DFT results

When the Mo-Pt compound MoPt₃ (No. 139) is calculated with MACE-MPA-0 (machine-learned potential) (remark: without LO-TO splitting), the highest zone-center phonon is 149 cm-1.

When copper gold gallium sulfide (CuAuGa₂S₄) (No. 82) is calculated with PET-MAD-S 1.6 (machine-learned potential) (remark: without LO-TO splitting), the highest zone-center phonon is 356 cm-1.

We ran GGA-PBEsol on ZrAgAl (P-6m2) (+1.5% uniaxial strain along [0001]) (remark: without LO-TO splitting) and found that its highest zone-center phonon is 316 cm-1.

We ran GGA-PBEsol on In₃NAs₂ (No. 156) (+2% biaxial strain in the (10-10) plane, other dimensions held) (remark: without LO-TO splitting) and found that its highest zone-center phonon is 465 cm-1.

We ran GGA-PBEsol on SiC₂N₄ (No. 224) (at 2 GPa) (remark: without LO-TO splitting) and found that its highest zone-center phonon is 2460 cm-1.

We ran optB88-vdW on the Cd-Ag compound Cd₂Ag₃ (No. 71) (-4.5% uniaxial strain along [001]) (remark: without LO-TO splitting) and found that its highest zone-center phonon is 153 cm-1.

When InGa₃P₃As (No. 160) (-1.5% biaxial strain in the (0001) plane, other dimensions held) is calculated with GGA-PBEsol (remark: without LO-TO splitting), the highest zone-center phonon is 371 cm-1.

When Zn₂SiO₄-III (-1% biaxial strain in the (010) plane) is calculated with r²SCAN (remark: without LO-TO splitting), the highest zone-center phonon is 1029 cm-1.

When the Al-Sc-In compound AlSc₂In (No. 47) is calculated with HSE12s (remark: without LO-TO splitting), the highest zone-center phonon is 266 cm-1.

When europium cobalt germanide (EuCo₂Ge₂) (No. 139) is calculated with r²SCAN (remark: without LO-TO splitting), the highest zone-center phonon is 293 cm-1.

We ran PET-OMat-S (machine-learned potential) on niobium molybdenum oxide (Nb₃MoO₆) (No. 146) (remark: without LO-TO splitting) and found that its highest zone-center phonon is 573 cm-1.

We ran rVV10 on Bi₄S₃SeTe₂ (No. 160) (remark: without LO-TO splitting) and found that its highest zone-center phonon is 225 cm-1.

When Al5P3BiSb (R3m) is calculated with r²SCAN (remark: without LO-TO splitting), the highest zone-center phonon is 443 cm-1.

When YAgTe2 (C2/m) is calculated with PET-OMAD-S (machine-learned potential) (remark: without LO-TO splitting), the highest zone-center phonon is 179 cm-1.

We ran GGA-PBEsol on the Ir-Rh-Al compound IrRh₂Al₃ (No. 65) (remark: without LO-TO splitting) and found that its highest zone-center phonon is 358 cm-1.

When trigonal BaSi₂ (No. 164) (+1.2% uniaxial strain along [0001]) is calculated with PET-OMat-S (machine-learned potential) (remark: without LO-TO splitting), the highest zone-center phonon is 393 cm-1. As measured, BaSi2 (orthorhombic, Pnma) has a highest zone-centre phonon of 486 cm⁻¹ (film, Raman microscopy).

When BaSrB₂Se₅ (No. 1) (on the lattice of BaSrB2S5) is calculated with r²SCAN (remark: without LO-TO splitting), the highest zone-center phonon is 822 cm-1.

We ran GGA-PBEsol on MgPd5 (Cmmm) (-1.2% biaxial strain in the (001) plane) (remark: without LO-TO splitting) and found that its highest zone-center phonon is 279 cm-1.

When ZrSSe (No. 31) (on the lattice of TiSSe) is calculated with rVV10 (remark: without LO-TO splitting), the highest zone-center phonon is 350 cm-1.

We ran GFN1-xTB (tight binding) on indium gallium phosphide (InGa₃P₄) (No. 6) (remark: without LO-TO splitting) and found that its highest zone-center phonon is 353 cm-1.

We ran GGA-PBEsol on strontium lead vanadium oxide (SrPbV₂O₈) (No. 147) (on the lattice of SrGeV2O8) (remark: without LO-TO splitting) and found that its highest zone-center phonon is 991 cm-1.

When lithium lead fluoride (Li₂PbF₆) (No. 162) is calculated with GGA-PBEsol (remark: without LO-TO splitting), the highest zone-center phonon is 495 cm-1.

We ran rVV10 on Hf₃TiSe₅Te₃ (No. 156) (remark: without LO-TO splitting) and found that its highest zone-center phonon is 260 cm-1.

We ran r²SCAN on BaMgB₂O₅ (No. 5) (remark: without LO-TO splitting) and found that its highest zone-center phonon is 1377 cm-1.